According to HSE06+D3(BJ), monoclinic TeSe2 [C2, monoclinic] has a calculated band-gap energy of 1.20 eV.
According to HSE06, tetragonal BaV2P2 [I4/mmm, tetragonal] has a calculated band-gap energy of 0.00 eV.
According to SCAN, Sc6Ga2O [Fm-3m] has a calculated band-gap energy of 0.00 eV.
According to HSE12, Ni3In [Pm-3m] has a calculated band-gap energy of 0.00 eV. As measured, Ni3In (P63/mmc) has a band gap of 0 eV (a metal, no gap).
According to DD-r2SCANH, trigonal InAlPAs [P3m1, trigonal] has a calculated band-gap energy of 2.18 eV.
According to revM11, orthorhombic CuGaSTe [I212121, orthorhombic] has a calculated band-gap energy of 5.81 eV.
At the mTASK level, tetragonal InGaAsBi [P-4m2, tetragonal] (at the lattice parameters of InGaAsSb) shows a calculated band-gap energy of 0.00 eV.
According to HSE06, tetragonal Pd2AuZn3 [P4/mmm, tetragonal] (at p = 5 GPa) has a calculated band-gap energy of 0.00 eV.
According to HSEsol, orthorhombic LaLuAg2Cu2Zn6 [Imm2, orthorhombic] ((010) biaxial strain, ε = -0.8%) has a calculated band-gap energy of 0.00 eV.
According to evGW@r2SCAN, NBrCl [P-1] (+1.6% biaxial strain in the (100) plane) has a calculated band-gap energy of 5.49 eV.
According to DD-r2SCANH, monoclinic Lu4Si3GeO14 [Pm, monoclinic] has a calculated band-gap energy of 7.91 eV.
According to PBEsol, monoclinic In4Sn [C2/m, monoclinic] ((001) biaxial strain, ε = +1.5%) has a calculated band-gap energy of 0.00 eV.
At the HSE06 level, 6H-SiC [P63mc] (+2% biaxial strain in the (11-20) plane) shows a calculated band-gap energy of 2.70 eV. Experimentally, unstrained SiC (6H, P63mc) has a band gap of 3.02 eV (indirect).
At the PBEsol level, tetragonal MgTaCo2 [P4/mmm, tetragonal] shows a calculated band-gap energy of 0.00 eV.
According to HSE06, tetragonal Ca4AsSe2Cl [I4/mmm, tetragonal] has a calculated band-gap energy of 2.31 eV.
At the HSE06 level, orthorhombic PbHg2ZnTe2S2 [Pmm2, orthorhombic] shows a calculated band-gap energy of 0.65 eV.
At the HISS level, monoclinic Cd3Zn2Se4Te [Cm, monoclinic] shows a calculated band-gap energy of 1.91 eV.
At the r2SCAN level, trigonal La4Sc2O9 [P-3m1, trigonal] (at the lattice parameters of La4Y2O9) shows a calculated band-gap energy of 3.36 eV.
According to rVV10, tetradymite-type Bi2Te2Se [R-3m, rhombohedral] (uniaxial strain ∥ [1-100]: -3%) (remark: doubtful: the gap is so narrow that the bands may be crossed or inverted) has a calculated band-gap energy of 0.13 eV. In the lab, unstrained Bi2Te2Se (R-3m) shows a band gap of 0.29 eV (maximum of Bi2Te3-Bi2Se3 solid solutions, near this composition).
At the HSE06 level, LaGaOSe2 [Pbcm] shows a calculated band-gap energy of 2.52 eV.
At the optB88-vdW level, orthorhombic TiNb2TaC4 [Pmm2, orthorhombic] shows a calculated band-gap energy of 0.00 eV.
At the LDA level, hexagonal LiIBr2 [P63/mmc, hexagonal] (uniaxial strain ∥ [1-100]: +2%) shows a calculated band-gap energy of 0.54 eV.
At the TPSS level, wurtzite cadmium(II) oxide [P63mc, hexagonal] (B4-type starting model) shows a calculated band-gap energy of 0.00 eV. When CdO (Fm-3m) is measured, the band gap is 0.84 eV (100 K, thermoreflectance).
At the HSE06+D3(BJ) level, monoclinic Ca2ICl3 [Cm, monoclinic] shows a calculated band-gap energy of 5.27 eV.